Computed values

trigonal GaAlBN3 [#156]; PET-OMat-S (machine-learned potential); heat of formation -0.75 eV/atom
tetragonal strontium hafnium titanium oxide (Sr2HfTiO6) [#123], -1% uniaxial strain along [100]; DFT-PBEsol; atomic volume 12.7 Å3/atom
hexagonal CdSe, +0.5% uniaxial strain along [0001]; HSE06@PBE; calculated E_g^dir 1.286 eV; vs lab value: unstrained CdSe (hexagonal, P63mc): band gap 1.75 eV
orthorhombic manganese iron germanide (Mn2FeGe) [#40], -4.5% uniaxial strain along [001], other dimensions held; DFT-PBE; magnetic moment 1.17 μB/atom
cubic perovskite PbZrO3; DFT-PBE; lattice parameter a 4.187 Å; density ρ 7.835 g/cm^3; mean nearest-neighbor separation 2.267 Å; minimum Pb–neighbor distance d_min 2.961 Å; vs lab value: a = 4.16 Å (cubic perovskite, paraelectric, 523 K), density 7.9826 g/cm³ (cubic perovskite, 520 K, X-ray density from lattice constant)
orthorhombic nickel germanide (NiGe) [#62], on the lattice of NiSi; DFT (LDA); calculated energy band gap 0.00 eV
monoclinic yttrium scandium nitride (YSc7N8) [#10], -4.5% biaxial strain in the (001) plane; DFT-PBEsol; lattice parameter a 5.287 Å; b-axis length 3.051 Å; c 10.80 Å; density ρ 4.981 g/cm^3; mean nearest-neighbor separation 2.189 Å; minimum first-shell coordination distance d_min of Y 2.271 Å
V3SSe2Te3, sheet; MACE-MPA-0 (machine-learned potential) (remark: doubtful: it includes the strain energy of another functional's geometry); heat of formation -0.55 eV/atom
orthorhombic calcium indium vanadium oxide (Ca2InVO5) [#46]; PBE+U; max. atomic spin moment m_s 1.860 μ_B
rhombohedral gallium telluride (GaTe) [#160], on the lattice of GaSe; PET-MAD-S 1.6+D3(BJ) (machine-learned potential); frequency of the lowest Γ-point optical mode (negative values denote imaginary frequencies) 51.39 cm-1
NbMoSe4 [P21/m]; PBE+D3(BJ); density ρ 6.784 g/cm^3; mean nearest-neighbor separation 2.563 Å; lattice parameter a 5.904 Å; b-axis length 3.340 Å; c 12.65 Å; lattice parameter β (conventional cell) 97.91 deg
tetragonal niobium sulfide (Nb2S5) [#139]; SevenNet-l3i5 (machine-learned potential); heat of formation -0.50 eV/atom
tetragonal potassium platinum chloride (K2PtCl4) [#123]; DFT-PBEsol; heat of formation -1.39 eV/atom; vs lab value: formation enthalpy -1054.4 kJ/mol, or -1.5612 eV/atom (298 K)
orthorhombic TlIn3SbBi3 [#38], +1.5% biaxial strain in the (001) plane; DFT (r2SCAN); calculated energy band gap 0.00 eV
SnSi6C7 [R3m], -2.25% uniaxial strain along [0001], other dimensions held; DFT-PBEsol; mean nearest-neighbor separation 1.870 Å; minimum first-shell coordination distance d_min of Si 1.817 Å; maximum first-shell bond length around silicon 1.913 Å
trigonal Zn2SSe [#156]; AM05; calculated energy band gap 1.75 eV
orthorhombic TaNbCN [#31]; DFT-PBEsol; calculated energy band gap 0.00 eV
cubic Ga4AsN3 [#215]; GFN1-xTB (tight binding); atomic volume 15.2 Å3/atom
rhombohedral barium strontium oxide (BaSrO2) [#166], on the lattice of BaHgO2; DFT-PBEsol; mean nearest-neighbor separation 2.251 Å; average distance from the Sr site to its 2 nearest neighbors 2.136 Å
monoclinic InGaBN3 [#8]; DFT-PBEsol; atomic volume 10.4 Å3/atom
monoclinic zirconium titanium platinum silicide (Zr3TiPt4Si4) [#6], +1% biaxial strain in the (001) plane; DFT (r2SCAN); elastic strain energy 3.337 meV/atom; average in-plane normal stress (+ tensile, − compressive) 3.358 GPa
gallium phosphide (GaP); DFT-PBEsol (remark: without LO-TO splitting); highest optical phonon frequency at Γ 358 cm-1; vs lab value: highest zone-centre phonon 367 cm⁻¹ (zinc blende, Raman spectroscopy)
rhombohedral Ir-Co compound IrCo [#166], -1.5% biaxial strain in the (0001) plane; SevenNet-l3i5 (machine-learned potential) (remark: not the ground state); atomic volume 12.5 Å3/atom
hexagonal tantalum niobium carbide (TaNbC2) [#187], -1.5% biaxial strain in the (0001) plane; PET-MAD-S 1.6 (machine-learned potential); atomic volume 11.4 Å3/atom